DFT results

Compound; Symmetry; System; Functional; Remark; Top optical phonon [cm⁻¹]; experiment
MgO₃Si; No. 12; +3% isotropic strain within the (100) plane; rigid-ion Morse (force field); without LO-TO splitting; 883; unstrained MgO3Si (R-3): highest zone-centre phonon = 802 cm⁻¹ (powder, 293 K, Raman spectroscopy)